Calculated properties

Al2PdLi (space group Fm-3m, #225), Pd-site Ni (NiPd), 25% Ni / MS2 (remark: doubtful) / D(E) averaged from about 0.4 eV below to about 0.4 eV above E_F 0.218 states/eV per atom
Si4Ge3C (space group P-43m, #215) / GFN1-xTB (tight binding) / D(E) averaged from about 0.4 eV below to about 0.4 eV above E_F 0.168 states/eV per atom / maximum zone-centre vibrational frequency of the computational cell 428.6 cm^-1 / mixing enthalpy with respect to F-43m SiGe and F-43m SiC 138.2 meV per atom
ZnAu3 (space group P-6m2, #187) / TPSS / D(E) averaged from about 0.4 eV below to about 0.4 eV above E_F 0.302 states/eV per atom
Hf4CN3 (space group Cmmm, #65), N-site O (ON) (site 1 of 2), 1 in 12 / rev-vdW-DF2 / D(E) averaged from about 0.4 eV below to about 0.4 eV above E_F 0.259 states/eV per atom
W2GeSi3 (space group Amm2, #38), neutral Si monovacancy (VSi) (next to 5 Si and 5 W), 36-atom cell / LAK / D(E) averaged from about 0.4 eV below to about 0.4 eV above E_F 0.279 states/eV per atom
ε-dititanium nitride / vdW-DF / D(E) averaged from about 0.4 eV below to about 0.4 eV above E_F 0.512 states/eV per atom
RuCo2PtAl4 (space group Cmmm), under -1.5% of biaxial strain in the (001) plane ({100} on the underlying tetragonal axes) / DFT (PBEsol) / D(E) averaged from about 0.4 eV below to about 0.4 eV above E_F 0.335 states/eV per atom
Cu3InO2 (space group R-3m, #166), neutral In monovacancy (VIn), 24-atom cell / PBE+rVV10L / D(E) averaged from about 0.4 eV below to about 0.4 eV above E_F 0.167 states/eV per atom
Si8GeCSn6 (space group Amm2, #38) / DFT (PBE) / D(E) averaged from about 0.4 eV below to about 0.4 eV above E_F 0.163 states/eV per atom / mixing enthalpy with respect to Pmm2 Si4GeSn3 and Pmm2 Si4CSn3 -6.450 meV per atom
Pt2PdCoGe2Si2 (space group I4mm, #107) / DFT (PBEsol) / D(E) averaged from about 0.4 eV below to about 0.4 eV above E_F 0.236 states/eV per atom / mixing enthalpy with respect to P4mm PdPtGeSi and P4mm CoPtGeSi -16.35 meV per atom
Pd (palladium) / r2SCAN meta-GGA (remark: doubtful) / D(E) averaged from about 0.4 eV below to about 0.4 eV above E_F 1.602 states/eV per atom
Si2CGe (space group R3m), P substituting for C, 1 in 7 / DFT (PBEsol) / D(E) averaged from about 0.4 eV below to about 0.4 eV above E_F 0.227 states/eV per atom
CrMoW2N4 (space group Cm, #8) / optB88-vdW / D(E) averaged from about 0.4 eV below to about 0.4 eV above E_F 0.560 states/eV per atom / spin polarization near E_F 17.42 % / largest atomic spin magnetic moment 1.419 Bohr magnetons
Ga4Al4N4As3P (space group R3m) / AM05 / D(E) averaged from about 0.4 eV below to about 0.4 eV above E_F 0.130 states/eV per atom
β-tin-type indium antimonide / RPBE+D3 / D(E) averaged from about 0.4 eV below to about 0.4 eV above E_F 0.440 states/eV per atom
1T-PtSe2 (space group P-3m1) / DFT (PBEsol) / D(E) averaged from about 0.4 eV below to about 0.4 eV above E_F 0.265 states/eV per atom
Ta3CrSe8, As substituting for Se (site 3 of 4) in a sheet, 1 in 24 / r2SCAN meta-GGA / D(E) averaged from about 0.4 eV below to about 0.4 eV above E_F 0.275 states/eV per atom / spin polarization near E_F -31.29 % / largest atomic spin magnetic moment 2.241 Bohr magnetons
Pt2NbSi3 (space group Pmc2_1, #26) / r2SCAN+D3(BJ)-ATM+SOC / D(E) averaged from about 0.4 eV below to about 0.4 eV above E_F 0.289 states/eV per atom
PdCo2 (space group Immm, #71), Co-site Ni (NiCo), 25% Ni / AM05 / D(E) averaged from about 0.4 eV below to about 0.4 eV above E_F 1.071 states/eV per atom / spin polarization near E_F -67.08 % / M_tot per cell 6.664 Bohr magnetons / largest atomic spin magnetic moment 1.835 Bohr magnetons
TiSe2 (titanium diselenide) (space group C2/m, #12) / PBE+D3(BJ) / D(E) averaged from about 0.4 eV below to about 0.4 eV above E_F 0.328 states/eV per atom / unscreened plasma energy averaged over polarisation directions 2.821 eV / ⟨ρλ⟩ (orientational average) 30.12 10⁻¹⁶ Ω m²; vs observed: TiSe2 (P-3m1): plasma energy 0.992 eV (single crystal, in the basal plane, 300 K, Drude-Lorentz fit to infrared reflectance)
beta-ditantalum nitride, neutral N monovacancy (VN) (site 2 of 2), 27-atom cell / DFT (PBE) / D(E) averaged from about 0.4 eV below to about 0.4 eV above E_F 0.442 states/eV per atom
Ti3ZrSi8 (space group C222, #21) / DFT-LDA / D(E) averaged from about 0.4 eV below to about 0.4 eV above E_F 0.357 states/eV per atom
Hf3TiN4 (space group Pm-3m), Nb substituting for Ti, 1 in 4 / DFT-LDA / D(E) averaged from about 0.4 eV below to about 0.4 eV above E_F 0.353 states/eV per atom
Hg2K (space group Imma, #74) / DFT-LDA / D(E) averaged from about 0.4 eV below to about 0.4 eV above E_F 0.458 states/eV per atom